First-principles data

compound	symmetry	system	expt.	method	remark	result
LaYAl2O6	R32	-	-	DFT-HSE06	-	theoretical smallest direct gap 6.252 eV
NbTaSi4	F222	-	-	DFT-PBE	-	density of states within about 0.2 eV of the Fermi level 0.289 states/eV per atom
CuAu-type NbIr	-	-	-	SevenNet-l3i5 (machine-learned potential)	-	energy of formation -0.49 eV per atom
β-InSe	P63/mmc	+0.8% biaxial strain in the (0001) plane	unstrained InSe (P63/mmc): band gap 1.28 eV	PBE+D3	doubtful: the gap is so narrow that the bands may be crossed or inverted	theoretical smallest direct gap 0.063 eV
PbZnSSe	P4/mmm	-	-	DFT-r2SCAN	-	density 6.895 g/cm³; mean distance to the nearest neighbour 2.820 Å; lattice constant a 3.988 Å; lattice constant c 5.810 Å; mean distance from the Zn site to its 6 nearest neighbours 2.848 Å
Na2Li2OSe	R3m	under an applied pressure of 12 GPa	-	DFT-PBEsol	-	lattice constant a 3.935 Å; lattice constant c 17.94 Å; density 3.207 g/cm³; mean distance to the nearest neighbour 2.151 Å; shortest distance from Se to its first shell of neighbours 2.468 Å; longest distance from Se to its first shell of neighbours 2.650 Å
Hg2ZnTe3	I-4m2	-	-	DFT-PBEsol	-	energy of formation -0.22 eV per atom
RuNiSi2	P2_1	-	-	DFT-PBE	doubtful: it includes the strain energy of another functional's geometry	energy of formation -0.57 eV per atom
WSiC2	P3m1	(0001)-plane biaxial strain: +2.25%	-	DFT-r2SCAN	-	density of states within about 0.2 eV of the Fermi level 0.237 states/eV per atom; mean Fermi velocity 4.849 10⁵ m/s; energy relative to the unstrained cell 16.51 meV/atom; mean in-plane stress, positive in tension 10.28 GPa
CdMnAsCl	R3m	-	-	DFT-PBE	not the ground state	density of states within about 0.2 eV of the Fermi level 0.397 states/eV per atom; mean Fermi velocity 2.738 10⁵ m/s; spin polarisation near the Fermi level -45.92 %; largest spin moment on one atom 4.135 μB
Mg3PAs	Pmm2	(010)-plane biaxial strain: -1.5%	-	SevenNet-l3i5 (machine-learned potential)	-	volume 22.7 Å³ per atom
cubic Cs3AlF6	-	[110] axis strained uniaxially by -0.5%	-	DFT-r2SCAN	without LO-TO splitting	top optical phonon 566 cm⁻¹
Ag4Cr3CoO8	C2/m	-	-	PBE+U	-	lattice constant a 10.40 Å; lattice constant b 6.034 Å; lattice constant c 7.125 Å; β of the conventional cell 119.2 °
Sc5InN6	P-3m1	-	-	DFT-PBEsol	-	elastic constant C33 412.9 GPa; elastic constant C44 126.7 GPa; Poisson's ratio (Hill average) 0.219; longitudinal speed of sound in a polycrystal 8.803 km/s; transverse speed of sound in a polycrystal 5.278 km/s; elastic Debye temperature 772.9 K
KSnAs	P6_3mc	-	optical gap 0.65 eV (from a Tauc plot for an indirect gap, at an unstated temperature, by diffuse reflectance)	HSE06@PBE	-	theoretical band gap 0.68 eV
TaAl	P-6m2	-	-	DFT-PBE	-	density 9.986 g/cm³; mean distance to the nearest neighbour 2.869 Å; lattice constant a 2.937 Å; lattice constant c 4.628 Å; mean distance from the Ta site to its 12 nearest neighbours 2.903 Å
Hf3ZrTi2N6	P-1	(001)-plane biaxial strain: +0.8%	-	DFT-PBEsol	doubtful: it relaxed to a cell whose proportions differ from the given one's by over 8%	volume 10.9 Å³ per atom
SnI2	Pnma	-	-	r2SCAN+rVV10	-	hole mass (harmonic mean over directions) 1.158 m_e
MnNi2Si	Fm-3m	-	-	DFT-PBEsol	-	energy of formation -0.37 eV per atom
InGaAlN3	P3m1	(0001)-plane biaxial strain: -0.75%	-	DFT-PBEsol	-	energy relative to the unstrained cell 1.585 meV/atom; mean in-plane stress, positive in tension -2.620 GPa
In5GaTe2Se4	-	nanosheet, in-plane εxx = εyy = +3%	-	LAK	doubtful	electron affinity 4.40 eV
SnO2	P3121	-	SnO2 (P42/mnm): band gap 3.5 eV (approximate)	HSE06@PBE	-	theoretical band gap 3.28 eV
SnO	-	nanosheet	-	DFT-HSE06	-	theoretical smallest direct gap 3.074 eV
AuCuSn2	P-3m1	[0001] axis strained uniaxially by +2.4%	unstrained AuCuSn2 (P-3m1): a = 4.26, c = 5.269 Å (single crystal, X-ray diffraction)	DFT-PBEsol	-	lattice constant a 4.196 Å; lattice constant c 5.363 Å; density 10.11 g/cm³; mean distance to the nearest neighbour 2.697 Å; shortest distance from Cu to its first shell of neighbours 2.682 Å; longest distance from Cu to its first shell of neighbours 2.713 Å